{"compound": "PuMo₂Si₂C", "space_group": "P4/mmm", "method": "r²SCAN", "net magnetization [μB/atom]": 0.00}
{"compound": "ordered Cd₀.₂₅Zn₀.₇₅S", "space_group": "P4̄3m", "method": "HSE06", "computed bandgap energy [eV]": 2.88, "experiment": "Cd0.25Zn0.75S (alloy, P63mc): band gap = 3.2 eV (film, optical absorption)"}
{"compound": "L12 Sc₃In", "method": "r²SCAN", "largest site-resolved magnetic moment [Bohr magnetons]": 0.48, "μ_0M_s [T]": 0.24, "magnitude of the spin polarization at the Fermi level [%]": 72, "energetic preference for ferromagnetism over the lowest-lying alternative ordering [meV per magnetic atom]": 11, "experiment": "Sc3In (P63/mmc): ordered moment = 0.045 μB (for Sc, zero-field magnetization extrapolated to T = 0), net moment = 0.0338 μB/atom (extrapolated to 0 K, by magnetisation measurements)"}
{"compound": "Ra₅Sb₂O₂", "space_group": "P4/mmm", "method": "HSE06", "computed direct gap E_g^dir [eV]": 0.93}